Computed values

Pb2ZrTiO6 in Pmm2 was studied in PBE, where its V/N equals 14.3 Å^3/atom.
HfSeTe in P2/m, #10 was studied in MACE-MPA-0+D3(BJ) (machine-learned potential), where its V/N equals 27.0 Å^3/atom.
Within PBE, Nb3W4Ta in Cmmm, #65 is found to have a V/N of 17.1 Å^3/atom.
TlAgTe in Pnma, #62 was studied in PET-OMAD-S (machine-learned potential), where its V/N equals 26.9 Å^3/atom. Measurements on it find a volume of 27.63 Å³/atom (diffraction).
Within PBE, LiAuSb in F-43m (+3% uniaxial strain along [110]) is found to have a V/N of 22.3 Å^3/atom.
Within PET-MAD-S 1.6+D3(BJ) (machine-learned potential), t-Se (ε_biax = -2% in the (0001) plane) (remark: doubtful: it relaxed to a cell whose proportions differ from the given one's by over 8%) is found to have a V/N of 26.6 Å^3/atom. In the lab, unstrained Se (P3121) shows a volume of 27.26 Å³/atom (diffraction).
GeSnO3 in Pm-3m, #221 was studied in PBEsol, where its V/N equals 12.9 Å^3/atom.
Li2VTe2 in P-4m2 was studied in PBE, where its V/N equals 26.8 Å^3/atom.